Simulation summary

revPBE gives Ge₄PbSn (C2, #5) an enthalpy of formation of 0.2 eV/atom.
PBEsol predicts that L12 lanthanum tristannide (Pm-3m, #221) (remark: without LO-TO splitting) has a top zone-centre optical mode of 147 cm^-1.
HSE06+D3(BJ) predicts that rutile GeO2 (P42/mnm) has a computed VBM–CBM gap of 3.1 eV. As measured, it has a band gap of 4.68 eV (rutile, 10 K, optical absorption).
r²SCAN+rVV10 gives WMo3S7Se (P3m1) (-1% biaxial strain in the (0001) plane) an atomic volume of 18 A^3/atom.
PET-OMat-S (machine-learned potential) gives AgBr₂In (R3m, #160) (at 2 GPa) (remark: doubtful: it relaxed to a cell whose proportions differ from the given one's by over 8%) an atomic volume of 34 A^3/atom.
PBE gives Al₃As₂GaSb₂ (Cmm2, #35) (+1.2% biaxial strain in the (001) plane) (remark: doubtful) a CBM effective mass of 0.13 m₀.
SevenNet-0 (machine-learned potential) predicts that HZO (Pmmn, #59) (-0.5% uniaxial strain along [100]) has a strain energy of 0.177 meV per atom and an applied uniaxial stress (σ > 0 for tension) of -0.988 GPa.
revPBE predicts that CoGe₂PdPt₂Si₂ (I4mm, #107) (+0.5% biaxial strain in the (001) plane) has an atomic volume of 15 A^3/atom.
LDA (VWN) gives BaRh2B2 (I4/mmm) an average DOS within approximately ±0.2 eV of the Fermi level of 0.250 states/eV per atom.
LDA gives manganese dioxide (Pnnm, #58) (remark: not the ground state) a highest spin magnetic moment among all atomic sites of 2.900 μB. In experiments on MnO2 (rutile, P42/mnm), the ordered moment is 2.34 μB (for Mn, neutron scattering).
PBEsol0 predicts that Ga₄SSeTe₂ (P3m1, #156) (+2.4% biaxial strain in the (0001) plane) (remark: doubtful: the step to a band edge, which was taken from another method's bands, may not hold here) has a computed VBM–CBM gap of 0.8 eV.
PBEsol gives Na4HgTl3 (P-4m2) (remark: without LO-TO splitting) a top zone-centre optical mode of 193 cm^-1.